Simulation summary

Hf2O (P-3m1)
functional: DFT-PBEsol
atomic volume: 15.0 Å^3/atom

SnNi3 (I4/mmm), biaxially strained by -3% in the (110) plane
functional: HISS
atomic volume: 12.1 Å^3/atom
observed: unstrained SnNi3 (Fm-3m): volume 13.37 Å³/atom (diffraction)

ordered Cd0.5Hg0.5Se (Cm), biaxially strained by -1.5% in the (001) plane
functional: PET-MAD-S 1.6+D3(BJ) (machine-learned potential)
atomic volume: 28.5 Å^3/atom

LaSc2InN4 (P4/mmm)
functional: DFT-PBEsol
atomic volume: 13.6 Å^3/atom